Computed values

compound, space group, functional, result, experimental value
Hf2TaN3, "Immm, no. 71", HSE, ΔHf -1.49 eV/atom, -
ordered Mg0.25Zn0.75O, "Cmmm, no. 65", HSE, computed Eg 3.12 eV, "Mg0.25Zn0.75O (alloy, wurtzite, P63mc): band gap 3.8 eV (film, 300 K, optical absorption)"
CaAgPO4, "I-4, no. 82", MACE-MPA-0 (machine-learned potential), volume 17.3 Å3/atom, -
ordered TiSi0.5Ge0.5, "Cmmm, no. 65", PET-OMat-S (machine-learned potential), ΔHf -0.51 eV/atom, -